With DFT-PBEsol, we obtain for K2CdGeSe3S in Cm a mean electron mass of 0.47 m_e.

Calculations on HfZr5Sn2Ge in Amm2 with SevenNet-0 (machine-learned potential) yield a transverse speed of sound in a polycrystal of 1.591 km/s and an elastic Debye temperature of 190.7 K.

Calculations on NiGe in P4/nmm with r²SCAN+rVV10 yield a volume of 12.8 Å³/atom. Experiment gives NiGe (Pnma) a volume of 13.40 Å³/atom (diffraction).

With DFT-HSE06, we obtain for a neutral Sn vacancy defect (VSn) in Ag2HgSnS3Te in Cm (32 atoms/cell) a computed widest gap near the Fermi level of 1.044 eV and a computed gap between filled and empty levels of 1.044 eV.

With SOGGA, we obtain for a Re-for-Cu substitution (ReCu) (site 1 of 2) in kesterite Cu2ZnSnSe4 in I-4 (1 out of 10) (remark: doubtful: it includes the strain energy of another functional's geometry) a substitution energy of 3.32 eV.

With HISS, we obtain for Pt substituting for Ag in AgAlTe2 in I-42d (1 in 8) a computed gap between filled and empty levels of 1.386 eV, a net spin moment of the cell of 1 μB and a largest spin moment on one atom of 0.555 μB.

With MACE-MPA-0 (machine-learned potential), we obtain for a Nb-for-Si substitution (NbSi) in Ta2Si in I4/mcm (1 out of 8) a substitution energy of 3.06 eV.

Calculations on MgZrSb(100) in P4/nmm (slab thickness = 10.8 Å) with DFT (LDA) yield a work function of 4.08 eV.

With DFT-r2SCAN, we obtain for Rb4Al3InBi4H4 in P3m1 a hole mass (harmonic mean over directions) of 0.109 m_e and an energy of mixing from RbInBiH and RbAlBiH in the P3m1 structure of 1.602 meV/atom.

With r²SCAN+D3(BJ)-ATM, we obtain for In3Al2Ga2P2As5 in Cm a volume of 24.1 Å³/atom.

With mBEEF, we obtain for a (10-10) film of Pt (about 10 Å thick, with Ag for the outermost Pt) a work function of 4.86 eV.

Calculations on La2Pd4P3 in I-4m2 with DFT-r2SCAN yield a computed band gap of 0.00 eV.